Simulation summary

With SCAN, we obtain for monoclinic Ag2AlInW4O16 [P2] an effective mass of electrons of 3.11 mₑ. Calculations on N_C (site 4 of 4) in trigonal SnSi5C4Ge2 [P3m1] (substituted fraction x = 1/12) with GFN1-xTB (tight binding) yield a DOS within ~0.4 eV of EF of 0.169 states/eV per atom. With PBEsol, we obtain for an orthorhombic AlBN2(010) slab [Pmc2_1] (slab thickness = 15.1 Å) an ionisation energy of 5.3 eV. With PBE, we obtain for an orthorhombic K2CuAs(010) slab [Cmcm] (slab thickness = 15.2 Å) a surface energy per unit area of 0.5 J/m². Calculations on In5GaAl4As2Sb8 [C2] with PBEsol yield a Ga3Al2AsSb4–In3Al2AsSb4 mixing energy (Imm2 endmembers as reference) of 3.717 meV per atom. Calculations on V_W^{0} (site 3 of 3) in trigonal W3MoS7Se [P3m1] (48-atom host supercell, chemical potentials taken from the elemental phases) with SCAN (remark: doubtful: it includes the strain energy of another functional's geometry) yield a defect formation enthalpy ΔHf of 6.2 eV. Calculations on a free-standing 2D crystal of In6TeS5 with PBE (remark: doubtful: the cell and its end members may not have kept one structure) yield an E_mix (reference: InTe and InS sheets of the same type) of 7.326 meV per atom. With PBE, we obtain for Te substituting for P in Al2AsP [P-4m2] (1 in 8) a calculated widest gap in the density of states around EF of 1.403 eV and a calculated energy gap between occupied and unoccupied states of 0.000 eV. Experiment gives SnO2 (Pbcn) a band gap of 3.79 eV (film, (100) face, optical transmittance). With PBE, we obtain for an α-PbO2-type tin(IV) oxide(100) slab [Pbcn] (slab thickness = 9.5 Å) a calculated VBM–CBM gap of 1.1 eV. Calculations on a (11-20) slab of hexagonal MoP (molybdenum monophosphide) [P-6m2] (slab thickness = 8.0 Å) with vdW-DF-C09 yield a DOS within ~0.2 eV of EF of 0.893 states/eV per atom. With PBEsol, we obtain for the (100) surface of V2Al5 [P4/mbm] (9.0 Å film) a DOS within ~0.2 eV of EF of 0.939 states/eV per atom. Calculations on CuZnSe2 [R3m] with PET-OMAD-S (machine-learned potential) yield a bulk elastic modulus of 69 GPa. With LDA, we obtain for a monoclinic RuNi(100) slab [C2/m] (slab thickness = 4.2 Å) a DOS within ~0.2 eV of EF of 1.758 states/eV per atom. In the lab, undoped Se (P3121) shows a band gap of 1.8 eV (0 K). Calculations on a neutral H interstitial in Se [P3121] (27-atom cell) with r2SCAN yield a calculated widest gap in the density of states around EF of 0.279 eV and a calculated energy gap between occupied and unoccupied states of 0.000 eV. With r2SCAN+D3(BJ), we obtain for a free-standing 2D crystal of rhombohedral BiSbSe3 [R3m] (1 ML) a calculated VBM–CBM gap of 0.9 eV. In the lab, TiSi2 (Fddd) shows a volume of 14.14 Å³/atom (diffraction). With PET-OMat-S (machine-learned potential), we obtain for C49 TiSi2 [Cmcm] a mean atomic volume of 14 Å3/atom. With PET-OMat-S (machine-learned potential), we obtain for a trigonal GaBN2(11-20) slab [P3m1] (slab thickness = 5.7 Å) a surface energy per unit area of 0.0 J/m². Calculations on V_P^{0} (site 2 of 4) in rhombohedral Al7P4As3 [R3m] (42-atom host supercell) with PBEsol+D3(BJ) (remark: doubtful) yield a net magnetic moment of the simulation cell (spin only) of 0.333 μB and a largest atomic spin magnetic moment of 0.026 μB. Calculations on a C14 Laves phase KAu2(10-10) slab [P6_3/mmc] (slab thickness = 5.0 Å) with PBE (remark: doubtful) yield a DOS within ~0.2 eV of EF of 0.431 states/eV per atom. Calculations on a tetragonal WMoSi4(101) slab [P4/mmm] (slab thickness = 11.9 Å) with PBEsol yield a DOS within ~0.2 eV of EF of 0.432 states/eV per atom. Calculations on As_Se in monoclinic Cd3SeTe2 [Cm] (substituted fraction x = 1/5) with HSE06 (remark: doubtful) yield a net magnetic moment of the simulation cell (spin only) of 1 μB. Calculations on a (110) film of GaAs (about 8 Å thick) with PBEsol yield a calculated VBM–CBM gap of 1.0 eV. With PET-OMat-S (machine-learned potential), we obtain for V_Sn^{0} in tetragonal Ag2InSn [P4/mmm] (32-atom host supercell, chemical potentials taken from the elemental phases) a defect formation enthalpy ΔHf of 0.2 eV. With PET-OMat-S (machine-learned potential), we obtain for orthorhombic LaPd2Pt3 [Cmmm] a VRH shear modulus G of 56.65 GPa, a modulus of elasticity (Hill average) of 151.0 GPa, an ω_max(Γ) of the simulation cell of 244.2 cm^-1, a LaPd5–LaPt5 mixing energy (P6/mmm endmembers as reference) of 15.49 meV per atom, a Poisson's ratio (Voigt–Reuss–Hill average) of 0.332 and a speed of sound (longitudinal, polycrystalline) of 4.056 km/s.